Simulation summary

crystal  symmetry  case  method  remark  result  lab value
akimotoite (MgSiO3)  -  -  SevenNet-l3i5 (machine-learned potential)  -  atomic volume 9.1 Å^3/atom  volume = 8.75 Å³/atom (diffraction)
ScCuS2  P3m1  -1.6% uniaxial strain along [0001]  RPBE  -  atomic volume 18.9 Å^3/atom  unstrained ScCuS2 (P3m1): volume = 18.40 Å³/atom (diffraction)
Hf2ZrSi3N8  P1  -  optB88-vdW  -  calculated E_gap 2.66 eV  -
3R-MoS2  -  -  HSE06@PBE  -  calculated E_gap 1.25 eV  -
YCl3  P63/m  at 3 GPa  r2SCAN  doubtful  directionally averaged hole effective mass (harmonic mean) 2.042 m₀  -
Cs2RbI3  I4/mmm  +3% uniaxial strain along [001]  PBE+D3(BJ)  -  E_strained − E_unstrained 3.432 meV per atom; uniaxial tensile stress (negative in compression) 0.630 GPa  -
beta-SiBr4  -  +1.5% biaxial strain in the (100) plane, other dimensions held  r²SCAN+D3(BJ)  -  average distance from each atom to its closest neighbor 2.195 Å; minimum first-shell coordination distance d_min of Si 2.193 Å; maximum first-shell bond length around silicon 2.197 Å  -
Zn3SSeTe  Cm  -0.8% uniaxial strain along [010]  revPBE+D3(BJ)  -  atomic volume 23.5 Å^3/atom  -
NbReS4  -  sheet, +0.8% biaxial strain in its plane  PBE  -  ionization potential (IP) 5.66 eV  -
monoclinic ZrO2  P21/c  -1.5% uniaxial strain along [010]  r2SCAN  doubtful  directionally averaged hole effective mass (harmonic mean) 2.483 m₀  -
GeSi5N8  R-3m  -  r2SCAN  -  calculated E_gap 3.01 eV  -
SnSi11  Cm  -  MACE-MPA-0 (machine-learned potential)  -  formation energy 0.14 eV atom⁻¹  -